Calculated properties

cubic perovskite BaBiO3, P = 16 GPa | PET-OMat-S (machine-learned potential) | average volume per atom: 15.5 Å^3/atom; vs observed: BaBiO3 (C2/m) at ambient pressure: volume 16.42 Å³/atom (diffraction)
Sc3Pd2Zn3Ga (P-6) | DFT-PBEsol | average volume per atom: 16.8 Å^3/atom